Calculated properties

HLE17 predicts that Ta5NbAs3P3 (#156) has a density of states within about 0.4 eV of the Fermi energy of 0.328 states/eV per atom. PBEsol gives a ZrAuIn(11-20) slab (#186) (4.6 Å thick film) a vacuum work function of 4.41 eV. HSE06 predicts that a LaPtAlSi2(1 0 0) slab (#107) (8.7 Å thick film) has a density of states within about 0.2 eV of the Fermi energy of 0.322 states/eV per atom. PBEsol predicts that neutral antisite Hf on the Ru sublattice (Hf_Ru) in HfRu2FeC (#123) (30-site supercell) has a density of states within about 0.4 eV of the Fermi energy of 0.551 states/eV per atom. HSE06 predicts that Bi on the Sn site (Bi_Sn) in strontium orthostannate (#138) (site fraction 1/4) (remark: doubtful) has a total magnetic moment per cell of 0.500 μB and a highest spin moment of any atom of 0.107 μB. HSE06 gives Au substituting for Pd (site 2 of 3) in Lu3Pd4 (R-3) (1 in 16) an energy of substitution of 0.58 eV. PET-OMat-S (machine-learned potential) gives CuFeCoSn2 (Pmma) a K0 of 96 GPa. r2SCAN gives an ultrathin sheet of Re2SSeTe2 (#2) (2 ML) a VBM depth below vacuum of 5.10 eV. rev-vdW-DF2 gives a BaPt2Al2(1 0 0) slab (#129) (4.4 Å thick film) (remark: doubtful: it includes the strain energy of another functional's geometry) a specific surface energy of 0.96 J/m². HSE06 predicts that a Ta3MoSi2(1 1 0) slab (#42) (8.7 Å thick film) has a theoretical bandgap of 0.00 eV. PBEsol gives Sn on the In site (Sn_In) in InAl5N5As (#156) (site fraction 1/4) a density of states within about 0.4 eV of the Fermi energy of 0.097 states/eV per atom. HSE06 predicts that a LuAgTe2(11-20) slab (#164) (10.6 Å thick film) has a specific surface energy of 0.50 J/m². WC gives a BaSr3Pd(1 1 0) slab (#36) (7.4 Å thick film) a vacuum work function of 1.02 eV. HSE06 predicts that a B4CO4(1 1 0) slab (#82) (4.0 Å thick film) has a theoretical bandgap of 5.17 eV. PBE0 predicts that Th2Tl2Au2SeS5 (#38) has a median optical transition energy of 6.085 eV. rVV10+SOC gives Mn on the Sc site (Mn_Sc) in 2H-ScCuO2 (#194) (site fraction 1/8) a total magnetic moment per cell of 3.998 μB, a highest spin moment of any atom of 3.648 μB and a largest magnitude of the atomic orbital moment μL of 0.019 μB. BEEF-vdW predicts that IrRhZnSi (#216) has a theoretical bandgap of 0.00 eV. PET-MAD-S 1.6 (machine-learned potential) gives a neutral Hf vacancy defect (Vac_Hf) (next to 2 Al and 8 Ge) in Hf4AlGe7 (#5) (48-atom supercell, elemental reference states) a defect formation enthalpy ΔHf of 2.37 eV. rVV10 gives Nb2Pt3S8Se2 (#164) an a of 3.573 Å and a c of 27.70 Å. PBEsol gives AuSn4Sb (#15) a minimum nearest-neighbour distance of 2.740 Å. MACE-MPA-0 (machine-learned potential) gives O on the C site (O_C) in Ta2GaC MAX phase (site fraction 1/8) an energy of substitution of -1.07 eV. HSE06 predicts that a BaSrCrO4(1 0 0) slab (#11) (11.1 Å thick film) has a highest spin moment of any atom of 1.599 μB. HSE06 gives KHg4BiAs2 (#99) (remark: doubtful: it includes the strain energy of another functional's geometry) an E_form of 0.00 eV atom⁻¹. r2SCAN gives neutral antisite Ca on the Pt sublattice (Ca_Pt) (4-fold site) in Ca2Pt3CuAl4 (#115) (30-site supercell) an avg. 1NN radial relaxation around the defect (+ outward, − inward) of 0.313 Å and a largest displacement of a host atom of 0.359 Å. r2SCAN gives Nb on the Ti site (Nb_Ti) (site 2 of 3) in Ti5In6 (#12) (site fraction 1/15) a density of states within about 0.4 eV of the Fermi energy of 0.740 states/eV per atom. r2SCAN gives Mo on the Hf site (Mo_Hf) in Hf2TaPt9 (#123) (site fraction 1/4) a density of states within about 0.4 eV of the Fermi energy of 0.380 states/eV per atom, a spin polarization near EF of 33.21 %, a total magnetic moment per cell of 3.882 μB and a highest spin moment of any atom of 2.511 μB. r2SCAN gives Ba2SnPbOs2O12 (#5) an average volume per atom of 16.4 Å3/atom. HISS gives a CdC4N2H4Cl2(1 0 0) slab (#12) (5.8 Å thick film) a theoretical bandgap of 4.04 eV. As measured, Ca3N2 (α, anti-bixbyite, Ia-3) has a band gap of 1.55 eV. GW (G₀W₀@r2SCAN) gives Ca3N2 (C2/m) a theoretical bandgap of 2.15 eV. PBEsol predicts that neutral antisite Ag on the Sc sublattice (Ag_Sc) (14-fold site) in Sc4Pd2AgGa (#166) (32-atom supercell, elemental reference states) has a defect formation enthalpy ΔHf of 0.72 eV. When NbTe2 (C2/m) is measured, the band gap is 0 eV (a metal, no gap). HSEsol predicts that niobium ditelluride (#187) has a theoretical bandgap of 0.00 eV. PBEsol+D3(BJ) gives Ge on the Al site (Ge_Al) in Li5AlS4 (#11) (site fraction 1/4) (remark: doubtful: it includes the strain energy of another functional's geometry) an energy of substitution of 2.98 eV.